TaNb2Mo (space group No. 71) | PET-MAD-S 1.6 (machine-learned potential) | bulk modulus B: 141 GPa
Fr3Cs3H2F4 (space group No. 12) | DFT (PBEsol) | V/N: 28.5 Å3/atom
Ca2Rh2Zn (space group No. 71) | BLYP (remark: without LO-TO splitting) | highest-frequency Γ mode without LO–TO splitting: 208 cm-1
MgAg2SiTe4 (space group No. 121) | EV93 | direction-averaged hole mass mh (harmonic mean): 0.311 m₀
B4P2AsSb (space group No. 25) | r2SCAN meta-GGA | E_form: -0.10 eV per atom
W2VC2Si (space group Cm) | DFT (PBEsol) | mass density: 11.51 g cm⁻³ | average distance from each atom to its closest neighbor: 2.174 Å | unit-cell edge length a: 7.918 Å | unit-cell parameter b: 2.893 Å | c-axis lattice parameter: 5.970 Å | lattice parameter β (conventional cell): 96.48 deg
InGaZnO4 (space group No. 160), at 5 gigapascals | DD-r2SCANH | calculated band-gap energy: 4.19 eV [experiment: InGaZnO4 (R-3m) at ambient pressure: band gap = 3.27 eV (powder, optical gap)]
Sc3Co2Ga (space group No. 123), -3.6% strain applied along the [001] axis | optB86b-vdW | net spin moment: 0.13 μB/atom
CrIr5 (space group Cmmm) | HSE06 hybrid DFT | V/N: 13.9 Å3/atom
ReNi2 (space group No. 63) | r2SCAN-L | density of states N(E) averaged over approximately EF ± 0.2 eV: 0.769 states/eV per atom
TiNiCuAl (space group No. 216), (001) in-plane biaxial strain of +0.5% | r2SCAN+rVV10 | V/N: 12.8 Å3/atom
vacancy-ordered double perovskite Cs2PtBr6 | r2SCAN meta-GGA | lowest zone-centre optic mode frequency (negative when imaginary): 42.94 cm-1 | mean κ_lat (T = 300 K): 0.433 W/mK | Tr(κL)/3 at 300 K with zero isotopic mass variance: 0.433 W/mK
MoRuNiAl (space group No. 216) | HISS (remark: doubtful: the cell is unstable against strain in DFT) | single-crystal elastic constant C11: 137.1 GPa | single-crystal elastic constant C12: 280.6 GPa | single-crystal elastic constant C44: 112.7 GPa
Sn2HfO4 (space group P42/mbc) | r2SCAN meta-GGA | static dielectric constant ε0: 15.8
GaAl2As3 (space group Imm2) | r2SCAN meta-GGA | V/N: 22.8 Å3/atom
ZrFe4Au (space group F-43m), -1.5% biaxial strain in the (001) plane | DFT (PBEsol) | density of states N(E) averaged over approximately EF ± 0.2 eV: 1.028 states/eV per atom | degree of spin polarisation around EF: -45.77 % | maximum atom-resolved spin moment: 1.946 μB | E_strained − E_unstrained: 5.912 meV/atom | average in-plane stress (tensile positive): -4.720 GPa
NaScS2 (space group No. 164) | DFT-LDA | E_form: -2.03 eV per atom
PdSbSe (space group No. 31) | DFT (PBEsol) | density of states N(E) averaged over approximately EF ± 0.2 eV: 0.497 states/eV per atom | VRH shear modulus G: 29.04 GPa | isotropic Young's modulus in the Voigt–Reuss–Hill (VRH) scheme: 79.41 GPa | direction-averaged Drude plasma frequency: 4.296 eV | ρ × λ (directional average): 15.44 10⁻¹⁶ Ω m² | Poisson's ratio νH in the Hill approximation: 0.367
BaCu (space group P63/mmc) | DFT-LDA | E_form: -0.04 eV per atom
PbSiGe6 (space group No. 82), (001) in-plane biaxial strain of +2% | optB86b-vdW | density of states N(E) averaged over approximately EF ± 0.2 eV: 0.061 states/eV per atom | E_strained − E_unstrained: 5.689 meV/atom | average in-plane stress (tensile positive): 1.730 GPa
SnC (space group No. 136), +0.5% strain applied along the [001] axis | r2SCAN+D3(BJ)-ATM (remark: doubtful) | static dielectric constant ε0: 12.4
SrMg2In2 (space group No. 139) | HSE06 hybrid DFT | E_form: -0.21 eV per atom
SiGe (space group P-6m2) | r2SCAN meta-GGA (remark: without LO-TO splitting) | highest-frequency Γ mode without LO–TO splitting: 468 cm-1 [experiment: Si0.5Ge0.5 (diamond-type random alloy, Fd-3m): highest zone-centre phonon = 490 cm⁻¹ (film, 300 K, Raman scattering)]
Hf3TiCN3 (space group No. 123) | r2SCAN+D3(BJ)-ATM+SOC | V/N: 11.3 Å3/atom